AgBiS₂ (silver bismuth sulfide) [R3̄m, no. 166], (112̄0) slab, 4.1 Å thick film
functional: PBE
calculated smallest direct gap: 2.243 eV

InAl₂As₃(112̄0) surface [P3m1, no. 156], 8.2 Å thick film
functional: HSE06@PBE
electron affinity χ: 3.75 eV

MgZnO₂ [P4̄m2, no. 115], V_Zn×, supercell size: 32 atoms
functional: PBEsol
mean outward relaxation of the nearest neighbours around the defect: 0.240 angstrom
maximum host-atom displacement: 0.245 angstrom

NaYF₄ (sodium yttrium fluoride) [R3̄m, no. 166], O_F (10-fold site), 25% O-doped
functional: PBE
remark: doubtful
cell parameter along the c axis: 19.49 angstrom
⟨d⟩ from the doped site to its 10 NNs: 2.610 angstrom
per-atom volume change ΔV/V0: 2.133 %

Al₇InP₄As₂Sb₂ [Cm, no. 8]
functional: PBEsol
formation energy: -0.33 eV atom⁻¹

Hf₂Nb₂C₂PN [I4/mmm, no. 139], N_P×, supercell size: 32 atoms
functional: r²SCAN
DOS within ~0.4 eV of EF: 0.392 states/eV per atom

δ-GaSe [P63mc], sheet, 1 layer
functional: PBE+D3
ionization energy: 5.81 eV
expt.: GaSe (P-6m2): ionisation energy 5.4 eV (ultraviolet photoemission in ultrahigh vacuum)

PbSnTe2 [P4/mmm], Bi substituting for Te (next to 2 Pb and 4 Sn), 1 in 16
functional: PBEsol
lattice parameter a: 4.497 angstrom
cell parameter along the c axis: 6.374 angstrom
⟨d⟩ from the doped site to its 6 NNs: 3.160 angstrom
per-atom volume change ΔV/V0: -0.307 %

Mg₂Ge₃O₈ [C2/m, no. 12]
functional: PBE+D3(BJ)
harmonic average of the effective mass of holes over crystal directions: 2.603 m0

Sn₂SSe(100) surface [Pmn2₁, no. 31], 4.1 Å thick film
functional: PBEsol
calculated band-gap energy: 0.84 eV

α-hafnium nitride chloride
functional: HSE03
calculated band-gap energy: 3.03 eV
expt.: HfNCl (β, R-3m): band gap 3.5 eV (indirect, approximate)

B₂NP(112̄0) surface [R3m, no. 160], 8.7 Å thick film
functional: r²SCAN
ionization energy: 4.95 eV